First-principles data

crystal & symmetry & case & method & remark & theoretical VBM–CBM gap [eV] & experimental value \\
\hline
orthorhombic-I ZrO2 & - & (010) surface plane, film thickness 15.1 Å & DFT-r2SCAN & - & 4.01 & bulk ZrO2 (phase not stated): band gap 5.8 eV (indirect) \\
monoclinic NbSe2Br2 & C2/m & atomically thin sheet, 1 ML & r2SCAN+D3(BJ) & - & 1.41 & - \\
tetragonal Sc4Ru3Fe & I4/mmm & (100) surface plane, film thickness 8.9 Å & DFT-HSE06 & - & 0.00 & - \\
K2NiF4-type Ca2SiO4 & I4/mmm & (100) surface, 7.1 Å film & SG4 & - & 2.68 & - \\
orthorhombic Pb3O4 & Pbam & (100) surface plane, film thickness 13.6 Å & HISS & - & 2.69 & bulk Pb3O4 (red lead, P42/mbc): band gap 2.14 eV \\
MgAg2GeSe4 & C2 & - & r2SCAN-L & - & 0.85 & - \\
trigonal ordered In0.75Al0.25As & P3m1 & - & DFT-PBEsol & doubtful: the gap is so narrow that the bands may be crossed or inverted & 0.05 & - \\
tetragonal Ti2Bi & I4/mmm & (100) surface plane, film thickness 8.1 Å & HISS & - & 0.00 & - \\
monoclinic Pb3MgZnSn3S8 & Cm & - & DFT-r2SCAN & - & 0.81 & - \\
Sc2CuS & - & (110) film, about 10 Å thick (on the ordered crystal's own axes) & DFT-HSE06 & - & 0.00 & - \\
hexagonal Na3P & P63/mmc & - & DFT (LDA) & - & 0.51 & - \\
hexagonal MgLaPd & P-62m & - & DFT-r2SCAN & - & 0.00 & - \\
tetragonal Nb3Au & P4/mmm & (110) surface plane, film thickness 4.8 Å & optB88-vdW & - & 0.00 & bulk Nb3Au (Pm-3n): band gap 0 eV (a metal, no gap) \\
OsBiSe & P21/c & - & DFT-HSE06 & - & 1.20 & - \\
rhombohedral Na4BaAs2 & R-3m & (11-20) surface plane, film thickness 12.5 Å & HSEsol & - & 0.89 & - \\
cubic LuAlH6 & Fm-3m & - & r2SCAN+D4 & - & 3.10 & - \\